Q: What does r²SCAN give for C15 ThRu₂?
A: The pressure derivative of the highest mode frequency is 4.1 cm-1/GPa, the Grüneisen parameter of the highest-frequency mode is 3.01, the lowest Grüneisen parameter among modes from 50 cm-1 upward is 1.3 and the K is 177 GPa.

Task: estimate the r²SCAN+rVV10 result for Ca3BiP in Pnma.
Answer: pressure derivative of the highest mode frequency 13.0 cm-1/GPa, Grüneisen parameter of the highest-frequency mode 1.71, lowest Grüneisen parameter among modes from 50 cm-1 upward 0.1 and K 41 GPa

Q: What does r²SCAN give for YGe₂ in Cmmm?
A: The pressure derivative of the highest mode frequency is 4.7 cm-1/GPa, the Grüneisen parameter of the highest-frequency mode is 1.47, the lowest Grüneisen parameter among modes from 50 cm-1 upward is 0.7 and the K is 76 GPa.

Q: What does r²SCAN give for Ba₃Pt₂ZrO₉ in P6₃/mmc?
A: The pressure derivative of the highest mode frequency is 8.7 cm-1/GPa, the Grüneisen parameter of the highest-frequency mode is 1.48, the lowest Grüneisen parameter among modes from 50 cm-1 upward is -0.3 and the K is 138 GPa.

Q: What does r²SCAN give for Nb₃Si₂ in P4/mbm?
A: The pressure derivative of the highest mode frequency is 3.7 cm-1/GPa, the Grüneisen parameter of the highest-frequency mode is 1.60, the lowest Grüneisen parameter among modes from 50 cm-1 upward is 1.2 and the K is 202 GPa.

Task: estimate the r²SCAN result for La3YCu2O8 in P4mm (remark: In frozen waves, with the same functional and other k-points, the mode nearest to the one at 565 cm⁻¹ lies at 534, so that frequency is doubtful).
Answer: pressure derivative of the highest mode frequency 3.3 cm-1/GPa, Grüneisen parameter of the highest-frequency mode 0.84, lowest Grüneisen parameter among modes from 50 cm-1 upward 0.6 and K 142 GPa

Task: estimate the r²SCAN result for eta-manganese(II) nitride.
Answer: pressure derivative of the highest mode frequency 3.5 cm-1/GPa, Grüneisen parameter of the highest-frequency mode 0.81, lowest Grüneisen parameter among modes from 50 cm-1 upward 0.04 and K 147 GPa

Task: estimate the r²SCAN+U result for BaV₆O₁₁ in Cmcm.
Answer: pressure derivative of the highest mode frequency 3.7 cm-1/GPa, Grüneisen parameter of the highest-frequency mode 0.96, lowest Grüneisen parameter among modes from 50 cm-1 upward 0.37 and K 187 GPa

Task: estimate the r²SCAN result for Ba₂InSbO₆ in Fm3̄m.
Answer: pressure derivative of the highest mode frequency 8.1 cm-1/GPa, Grüneisen parameter of the highest-frequency mode 1.61, lowest Grüneisen parameter among modes from 50 cm-1 upward 0.81 and K 149 GPa

Task: estimate the r²SCAN+U result for BaNd₂Mn₂O₇ in I4/mmm.
Answer: pressure derivative of the highest mode frequency 8.0 cm-1/GPa, Grüneisen parameter of the highest-frequency mode 2.10, lowest Grüneisen parameter among modes from 50 cm-1 upward 0.78 and K 158 GPa

Task: estimate the r²SCAN+rVV10 result for CsGd₂Ag₃Te₅ in Cmcm.
Answer: pressure derivative of the highest mode frequency 3.6 cm-1/GPa, Grüneisen parameter of the highest-frequency mode 0.90, lowest Grüneisen parameter among modes from 50 cm-1 upward 0.9 and K 38 GPa

Q: What does r²SCAN give for CaMgAu in Pnma?
A: The pressure derivative of the highest mode frequency is 6.2 cm-1/GPa, the Grüneisen parameter of the highest-frequency mode is 1.39, the lowest Grüneisen parameter among modes from 50 cm-1 upward is 1.1 and the K is 54 GPa.

Q: What does r²SCAN give for ZnIn2SnP4 in I-42m?
A: The pressure derivative of the highest mode frequency is 6.2 cm-1/GPa, the Grüneisen parameter of the highest-frequency mode is 1.23, the lowest Grüneisen parameter among modes from 50 cm-1 upward is -1.1 and the K is 71 GPa.

Task: estimate the r²SCAN result for Mg₃Ir₃Si₈ in F4̄3m.
Answer: pressure derivative of the highest mode frequency 4.7 cm-1/GPa, Grüneisen parameter of the highest-frequency mode 1.44, lowest Grüneisen parameter among modes from 50 cm-1 upward 0.5 and K 138 GPa

Q: What does r²SCAN+U give for kanonaite (MnAlSiO₅)?
A: The pressure derivative of the highest mode frequency is 5.8 cm-1/GPa, the Grüneisen parameter of the highest-frequency mode is 0.73, the lowest Grüneisen parameter among modes from 50 cm-1 upward is -2.5 and the K is 132 GPa.

Task: estimate the r²SCAN result for NaCaVO₄ in Cmcm.
Answer: pressure derivative of the highest mode frequency 5.4 cm-1/GPa, Grüneisen parameter of the highest-frequency mode 0.47, lowest Grüneisen parameter among modes from 50 cm-1 upward -11.1 and K 80 GPa

Q: What does r²SCAN+rVV10 give for SeS2 in P1?
A: The pressure derivative of the highest mode frequency is -0.7 cm-1/GPa, the Grüneisen parameter of the highest-frequency mode is -0.01, the lowest Grüneisen parameter among modes from 50 cm-1 upward is -0.03 and the K is 10 GPa.

Task: estimate the r²SCAN+rVV10 result for PdPS in Pbcn.
Answer: pressure derivative of the highest mode frequency 5.0 cm-1/GPa, Grüneisen parameter of the highest-frequency mode 0.54, lowest Grüneisen parameter among modes from 50 cm-1 upward -0.6 and K 52 GPa

Task: estimate the r²SCAN result for Ta2V2C3 in C2/m.
Answer: pressure derivative of the highest mode frequency 3.9 cm-1/GPa, Grüneisen parameter of the highest-frequency mode 1.33, lowest Grüneisen parameter among modes from 50 cm-1 upward 0.55 and K 249 GPa

Task: estimate the r²SCAN result for calcium selenate (CaSeO₄) in Cmce.
Answer: pressure derivative of the highest mode frequency 6.4 cm-1/GPa, Grüneisen parameter of the highest-frequency mode 0.47, lowest Grüneisen parameter among modes from 50 cm-1 upward -1.2 and K 68 GPa

Task: estimate the r²SCAN result for yttrium hexaboride (YB₆) in Pm3̄m.
Answer: pressure derivative of the highest mode frequency 10.3 cm-1/GPa, Grüneisen parameter of the highest-frequency mode 1.37, lowest Grüneisen parameter among modes from 50 cm-1 upward 0.02 and K 179 GPa
Measurements on YB6 (Pm-3m) find a bulk modulus of 165.9 GPa (cubic CaB6-type, 300 K, synchrotron X-ray diffraction in diamond anvil cell).

Task: estimate the r²SCAN result for Ni₇Si in Fm3̄m.
Answer: pressure derivative of the highest mode frequency 3.1 cm-1/GPa, Grüneisen parameter of the highest-frequency mode 2.07, lowest Grüneisen parameter among modes from 50 cm-1 upward 1.38 and K 223 GPa

Task: estimate the r²SCAN result for NiCu₃ in Pm3̄m.
Answer: pressure derivative of the highest mode frequency 3.5 cm-1/GPa, Grüneisen parameter of the highest-frequency mode 2.30, lowest Grüneisen parameter among modes from 50 cm-1 upward 1.84 and K 179 GPa

Task: estimate the r²SCAN result for NbO-type tungsten mononitride.
Answer: pressure derivative of the highest mode frequency 4.2 cm-1/GPa, Grüneisen parameter of the highest-frequency mode 2.65, lowest Grüneisen parameter among modes from 50 cm-1 upward 0.47 and K 372 GPa
Experimentally, WN (P-6m2) has a bulk modulus of 383 GPa.

Task: estimate the r²SCAN result for ordered ZnSe₀.₅S₀.₅ in R3m.
Answer: pressure derivative of the highest mode frequency 6.3 cm-1/GPa, Grüneisen parameter of the highest-frequency mode 1.48, lowest Grüneisen parameter among modes from 50 cm-1 upward -1.1 and K 71 GPa

Q: What does r²SCAN give for CaGeN2 in I-42d?
A: The pressure derivative of the highest mode frequency is 5.9 cm-1/GPa, the Grüneisen parameter of the highest-frequency mode is 0.84, the lowest Grüneisen parameter among modes from 50 cm-1 upward is -0.27 and the K is 111 GPa.

Task: estimate the r²SCAN result for DyNiP in P6₃/mmc.
Answer: pressure derivative of the highest mode frequency 4.5 cm-1/GPa, Grüneisen parameter of the highest-frequency mode 1.68, lowest Grüneisen parameter among modes from 50 cm-1 upward 0.0 and K 131 GPa

Task: estimate the r²SCAN result for ThPt₂Ge₂ in P4/nmm (remark: In frozen waves, with the same functional and other k-points, the mode nearest to the one at 12 cm⁻¹ lies at 7i, so that frequency is doubtful).
Answer: pressure derivative of the highest mode frequency 3.2 cm-1/GPa, Grüneisen parameter of the highest-frequency mode 2.08, lowest Grüneisen parameter among modes from 50 cm-1 upward 1.4 and K 160 GPa

Q: What does r²SCAN give for CaMg₂CrN₄ in Pmn2₁?
A: The pressure derivative of the highest mode frequency is 5.6 cm-1/GPa, the Grüneisen parameter of the highest-frequency mode is 0.74, the lowest Grüneisen parameter among modes from 50 cm-1 upward is -0.3 and the K is 118 GPa.

Q: What does r²SCAN give for NdMgSi₂ in I4₁/amd?
A: The pressure derivative of the highest mode frequency is 6.6 cm-1/GPa, the Grüneisen parameter of the highest-frequency mode is 1.08, the lowest Grüneisen parameter among modes from 50 cm-1 upward is 1.07 and the K is 78 GPa.

Q: What does r²SCAN give for calcium pyrovanadate (Ca₂V₂O₇) in P1̄?
A: The pressure derivative of the highest mode frequency is 7.4 cm-1/GPa, the Grüneisen parameter of the highest-frequency mode is 0.54 and the K is 69 GPa.

Task: estimate the r²SCAN+rVV10 result for wurtzite cadmium telluride in P6₃mc.
Answer: pressure derivative of the highest mode frequency 6.3 cm-1/GPa, Grüneisen parameter of the highest-frequency mode 1.80, lowest Grüneisen parameter among modes from 50 cm-1 upward 0.7 and K 42 GPa
Experimentally, CdTe (cubic ZnS type, F-43m) has a bulk modulus of 42 GPa (mean cation polyhedral modulus, equals crystal's by symmetry).